Computed values

According to HSE06@PBE, a sheet of SnSSe (+2% biaxial strain in its plane) has an E_vac − E_CBM of 5.14 eV.
At the PBE level, rock-salt LaAs (Fm-3m) (-1% biaxial strain in the (110) plane) shows a volume per atom of 29.3 Å^3/atom. Measurements on unstrained LaAs (Fm-3m) find a volume of 28.72 Å³/atom (diffraction).
At the PET-OMAD-S (machine-learned potential) level, Ag (Fm-3m) shows a volume per atom of 16.6 Å^3/atom. In the lab, it shows a volume of 16.87 Å³/atom (diffraction).
According to PBE, Heusler Ni2MnSn (Fm-3m) (-1.5% biaxial strain in the (111) plane) has a net magnetization of 1.01 μB per atom. Experiment gives unstrained Ni2MnSn (Heusler, Fm-3m) a saturation moment per atom of 1.01 μB (10 K).